Computed values

Q: What does PBEsol give for fcc Ca?
A: The electron-phonon coupling constant λ is 0.151 and the electrons' mean free path at 300 K is 15.82 nm.

Task: estimate the PBEsol result for Mg2SrN2 (P-3m1, no. 164) (under biaxial strain of -0.8% in the (0001) plane).
Answer: strain normal to the (0001) plane 0.467 %

Measurements on Ga2AsP (alloy, F-43m) find a band gap of 2.0 eV (300 K).
Task: estimate the PBE0@PBE result for CuAu-ordered Ga2AsP (P-4m2, no. 115).
Answer: calculated band gap 2.48 eV

Task: estimate the PW91 result for shandite Rh3Sn2S2 (R-3m).
Answer: density of states within about 0.2 eV of the Fermi level 0.620 states/eV per atom

Experimentally, RhTe (P63/mmc) has a volume of 19.51 Å³/atom (diffraction).
Q: What does PBE give for NiAs-type RhTe?
A: The volume is 20.6 Å³/atom.

Experimentally, ZnO (P63mc) at ambient pressure has a volume of 11.80 Å³/atom (diffraction).
Q: What does LDA give for rocksalt ZnO (Fm-3m, no. 225) (12 GPa)?
A: The volume is 8.9 Å³/atom.

Q: What does r2SCAN give for SrCd (Pm-3m)?
A: The energy of formation is -0.34 eV/atom.

When unstrained AlRu (Pm-3m) is measured, the volume is 13.39 Å³/atom (diffraction).
Q: What does PBEsol give for CsCl-type AlRu (under biaxial strain of -2.25% in the (111) plane)?
A: The volume is 12.8 Å³/atom.